Simulation summary

[r²SCAN] BaHBrCl in Pm, +0.5% biaxial strain in the (001) plane: lattice constant a = 5.356 Å, lattice constant b = 5.405 Å, lattice constant c = 7.550 Å, density = 3.854 g/cm³, mean distance to the nearest neighbour = 2.522 Å, shortest distance from Ba to its first shell of neighbours = 3.252 Å
[r²SCAN] rhombohedral Sn2Si3C4Ge in R3m, at a pressure of 6 GPa: lattice constant a = 3.370 Å, lattice constant c = 42.53 Å, density = 5.268 g/cm³, mean distance to the nearest neighbour = 1.987 Å, shortest distance from Sn to its first shell of neighbours = 2.105 Å, longest distance from Sn to its first shell of neighbours = 2.196 Å
[r²SCAN] PtCoO2 in R-3m, at 5 GPa: lattice constant a = 2.803 Å, lattice constant c = 17.79 Å, density = 11.77 g/cm³, mean distance to the nearest neighbour = 1.914 Å, shortest distance from Co to its first shell of neighbours = 1.887 Å, longest distance from Co to its first shell of neighbours = 1.887 Å; vs observed: PtCoO2 (delafossite, R-3m) at ambient pressure: a = 2.82, c = 17.8 Å
[HSE06+D3] monoclinic CaClI in C2/m, at a pressure of 1 GPa: lattice constant a = 13.77 Å, lattice constant b = 4.297 Å, lattice constant c = 7.298 Å, density = 3.362 g/cm³, mean distance to the nearest neighbour = 2.852 Å, shortest distance from I to its first shell of neighbours = 3.103 Å
[HSE] tetragonal Ga3BP4 in P-4m2: lattice constant a = 3.669 Å, lattice constant c = 10.68 Å, density = 3.971 g/cm³, mean distance to the nearest neighbour = 2.244 Å, shortest distance from Ga to its first shell of neighbours = 2.320 Å, longest distance from Ga to its first shell of neighbours = 2.332 Å
[HSE] orthorhombic CdZn2SeTe2 in Imm2: lattice constant a = 4.322 Å, lattice constant b = 4.351 Å, lattice constant c = 18.48 Å, density = 5.518 g/cm³, mean distance to the nearest neighbour = 2.615 Å, mean distance from Cd to its 4 nearest neighbours = 2.738 Å
[r²SCAN] orthorhombic Al4P2AsSb in Amm2, biaxial ε∥ = -1.5%, (001) plane: lattice constant a = 3.967 Å, lattice constant b = 7.940 Å, lattice constant c = 11.57 Å, density = 3.341 g/cm³, mean distance to the nearest neighbour = 2.417 Å, shortest distance from As to its first shell of neighbours = 2.454 Å
[r²SCAN] cubic ScZrRuFe in F-43m: lattice constant a = 6.359 Å, density = 7.572 g/cm³, mean distance to the nearest neighbour = 2.753 Å, shortest distance from Sc to its first shell of neighbours = 2.753 Å, longest distance from Sc to its first shell of neighbours = 2.753 Å
[r²SCAN] trigonal V2Fe in P-3m1, at a pressure of 2.5 GPa: lattice constant a = 4.059 Å, lattice constant c = 4.959 Å, density = 7.403 g/cm³, mean distance to the nearest neighbour = 2.459 Å, shortest distance from Fe to its first shell of neighbours = 2.450 Å, longest distance from Fe to its first shell of neighbours = 2.509 Å
[r²SCAN] orthorhombic InTaO4 in Cmmm, uniaxial strain ∥ [100]: -1%: lattice constant a = 6.698 Å, lattice constant b = 6.989 Å, lattice constant c = 3.162 Å, density = 8.072 g/cm³, mean distance to the nearest neighbour = 2.002 Å, shortest distance from Ta to its first shell of neighbours = 1.949 Å
[r2SCAN+D3(BJ)] gamma-InSe in R3m, -2% biaxial strain in the (0001) plane: lattice constant a = 3.943 Å, lattice constant c = 25.68 Å, density = 5.586 g/cm³, mean distance to the nearest neighbour = 2.626 Å, shortest distance from In to its first shell of neighbours = 2.626 Å, longest distance from In to its first shell of neighbours = 2.782 Å; vs observed: unstrained InSe (rhombohedral, R3m): density 5.53 g/cm³; unstrained InSe (γ, R3m): a = 4.001 Å (single crystal)
[HSE06+D3] 1T-HfSe2: lattice constant a = 3.737 Å, lattice constant c = 6.333 Å, density = 7.293 g/cm³, mean distance to the nearest neighbour = 2.660 Å, shortest distance from Se to its first shell of neighbours = 2.660 Å, longest distance from Se to its first shell of neighbours = 2.660 Å; vs observed: a = 3.748, c = 6.159 Å (octahedral coordination), density 7.46 g/cm³